First-principles data

With DFT-r2SCAN, we obtain for a 2D sheet of CNH6F (remark: doubtful) a valence band maximum below the vacuum level of 7.98 eV.
When unstrained HgS (P3221) is measured, the volume is 23.55 Å³/atom (diffraction). With PBE+D3(BJ), we obtain for alpha-mercury sulfide (-1% biaxial strain in the (0001) plane) an average volume per atom of 23.5 Å3/atom.
Calculations on cubic MnNi2P (space group Fm-3m, No. 225) with DFT-PBE yield a mean density of states in a window of roughly ±0.2 eV centred on E_F of 0.609 states/eV per atom, a mean Fermi speed of 3.716 10⁵ m/s, a spin polarisation in the vicinity of the Fermi level of 3.36 % and a highest spin magnetic moment among all atomic sites of 3.444 μB.
With DFT-PBE, we obtain for In6GeS (space group P-6m2) (at 1.5 GPa) an average volume per atom of 30.3 Å3/atom.
With DFT-HSE06, we obtain for cubic Bi2CoO6Ti (space group Fm-3m, No. 225) (remark: doubtful: a missing or small moment may come from starting with too little spin, or none) a magnetization M of 0.06 μB/atom.
Calculations on cubic AlH6LiNa2 (space group Fm-3m, No. 225) with DFT-PBEsol yield an ε_s of 11.7.
Calculations on rhombohedral Li2O6TaV (space group R3, No. 146) with MACE-MPA-0+D3(BJ) (machine-learned potential) yield an average volume per atom of 10.6 Å3/atom.
Calculations on L12 Ir3Sc (space group Pm-3m, No. 221) with revPBE yield a mean density of states in a window of roughly ±0.2 eV centred on E_F of 1.071 states/eV per atom, a mean Fermi speed of 3.839 10⁵ m/s, a shear modulus (VRH average) of 110.9 GPa, a polycrystalline Young's modulus (Hill) of 287.4 GPa, an elastic constant C11 of 319.7 GPa and an elastic constant C12 of 192.4 GPa.
With PET-OMat-S (machine-learned potential), we obtain for orthorhombic HgS2Se2Zn3 (space group Pmm2, No. 25) a lowest ω_opt(Γ) (< 0 if imaginary) of 33.40 cm-1.
With WC, we obtain for monoclinic Fe3Ni4 (space group C2/m, No. 12) (-3% biaxial strain in the (100) plane, other dimensions held) a magnetization M of 1.47 μB/atom.
Calculations on monoclinic GeMoSi3Ti3 (space group Pm, No. 6) (-1% biaxial strain in the (001) plane) with DFT-PBEsol yield a distance from Ti to its farthest first-shell neighbor of 2.961 Å and an out-of-plane strain ε_⊥ for the (001) orientation of 1.030 %.
Calculations on cubic Cl6NbZr (space group Fm-3m, No. 225) with SevenNet-0 (machine-learned potential) yield a shear modulus (VRH average) of 17.35 GPa, a polycrystalline Young's modulus (Hill) of 44.50 GPa, an elastic constant C11 of 89.74 GPa, an elastic constant C12 of 6.35 GPa, an elastic constant C44 of 8.73 GPa and a ν_VRH of 0.283.
Calculations on Hg4S2SeTe (space group P3m1) (-2% biaxial strain in the (11-20) plane) with DFT-PBEsol yield a theoretical band gap of 0.00 eV.
Calculations on a 2D sheet of SSeV (-0.5% biaxial strain in its plane) with DFT-PBE yield an average nearest-neighbour interatomic distance of 2.383 Å, a separation of the outermost nuclei along the surface normal of 3.200 Å, a minimum first-shell distance around V of 2.327 Å and a distance from V to its farthest first-shell neighbor of 2.520 Å.
Calculations on orthorhombic Na2O2Pt (space group Immm, No. 71) with DFT (LDA) yield a theoretical band gap of 1.26 eV.
Calculations on TiSiO4 (space group P2) (+3% biaxial strain in the (100) plane) with rigid-ion Morse (force field) yield an average volume per atom of 16.4 Å3/atom.